GaAlPSb [P-4m2, No. 115]; B3LYP; calculated energy gap: 1.49 eV
Cr6GaP [Pm-3, No. 200]; HSEsol; wavenumber of the lowest-lying optical phonon at the Brillouin zone centre (negative if imaginary): 189.8 1/cm
MoCoGe [Pnma, No. 62], on the lattice of NbCoGe; AM05; DOS within ~0.4 eV of EF: 0.910 states/eV per atom
Ti5Ir6Al [Immm, No. 71]; PBEsol; ΔEf: -0.90 eV atom⁻¹
TiCo2IrSi5 [P3m1], -1% biaxial strain in the (0001) plane; PBEsol; calculated energy gap: 0.00 eV
AuCl3 [P21/c, No. 14], +2% biaxial strain in the (001) plane; LDA; me*: 1.83 mₑ
CdSc2SnO6 [R3, No. 146]; PBEsol; crystallographic density Dx: 5.636 g/cm^3; mean nearest-neighbour distance: 2.070 angstrom; a: 5.418 angstrom; cell length c: 14.50 angstrom; mean bond length between the Cd site and its 6 nearest neighbours: 2.349 angstrom
Mo12IrPt3 [Fm-3, No. 202]; r2SCAN; DOS within ~0.4 eV of EF: 1.004 states/eV per atom
Co2S [Cmcm, No. 63], +4.5% shear strain between [001] and [100]; r2SCAN+D3(BJ); DOS within ~0.2 eV of EF: 0.874 states/eV per atom; elastic strain energy: 11.19 meV atom⁻¹; shear stress: 5.812 GPa
As2WTe3 [P-3m1, No. 164]; MS2; DOS within ~0.4 eV of EF: 0.519 states/eV per atom
zinc-blende MnTe; PBEsol; volume per atom: 30.4 A^3/atom; vs experimental value: MnTe (P63/mmc): volume = 25.20 Å³/atom (diffraction)
Mn2Ir4InAl [P4/mmm, No. 123]; HSE06; calculated energy gap: 0.00 eV
LaLuO3 [P3m1, No. 156], +1.5% uniaxial strain along [11-20]; PBEsol; a: 3.727 angstrom; cell length c: 5.871 angstrom; crystallographic density Dx: 8.395 g/cm^3; mean nearest-neighbour distance: 2.265 angstrom; shortest O nearest-neighbour distance: 2.142 angstrom; maximum distance from O to its first-shell neighbors: 3.095 angstrom
CrOs3 [Pmmn, No. 59]; HSE06; wavenumber of the lowest-lying optical phonon at the Brillouin zone centre (negative if imaginary): 122.6 1/cm
h-BN [P63/mmc, No. 194], +0.5% uniaxial strain along [1-100]; non-SCC DFTB+LJ (tight binding); me*: 0.57 mₑ
hexagonal Gd2O3, +3.6% shear strain between [11-20] and [1-100]; PBEsol+SOC; largest local spin magnetic moment μ_spin: 6.736 μ_B; highest atom-resolved orbital moment mL in absolute value: 0.016 μ_B
ScSnN2 [P4/mmm, No. 123]; PET-OMAD-S (machine-learned potential); ΔEf: -0.77 eV atom⁻¹
Li2SiTe3 [Imm2, No. 44]; vdW-DF-C09 (remark: without LO-TO splitting); highest-frequency Γ mode without LO–TO splitting: 388 1/cm
Li8SnGeO8 [Amm2, No. 38]; PBEsol; harmonic average of the effective mass of holes over crystal directions: 1.498 mₑ
Ga5P2AsSb2 [I-4m2], -1% biaxial strain in the (001) plane; PBEsol; volume per atom: 23.5 A^3/atom
IrGe4 [P3121, No. 152], -1.5% biaxial strain in the (0001) plane; HISS; volume per atom: 16.7 A^3/atom
Pt6Cu2Zn [Fmmm, No. 69]; r2SCAN+rVV10; ΔEf: -0.23 eV atom⁻¹
ZrNb2SiC4 [P3m1, No. 156]; MACE-MPA-0 (machine-learned potential); volume per atom: 13.7 A^3/atom
Sr2LuAsO6 [C2/m, No. 12]; r2SCAN; volume per atom: 12.7 A^3/atom